DFT results

MoGa (Cmcm) | r2SCAN | cell volume per atom 15 Å³/atom
ZnAu (R-3m), 4 + 4 superlattice | r2SCAN+SOC | cell volume per atom 16 Å³/atom [lab value: ZnAu (Pm-3m): volume = 15.58 Å³/atom (diffraction)]
cubic Mg2AlTaO6 (Fm-3m) | SevenNet-0 (machine-learned potential) | cell volume per atom 11 Å³/atom
tetragonal TiCoPtGa (I-4m2), P = 2 GPa | TM | cell volume per atom 13 Å³/atom
CsKBrI (R3m), +1% uniaxial strain along [0001] | PBEsol+D3 | cell volume per atom 43 Å³/atom
B7P2Bi3Sb2 (R3m) | HSE06 | cell volume per atom 17 Å³/atom
tetragonal YAl2Ga2 (I4/mmm) | MACE-MPA-0 (machine-learned potential) | cell volume per atom 20 Å³/atom
Hf3RhCu2 (P4/mmm) | TM | cell volume per atom 17 Å³/atom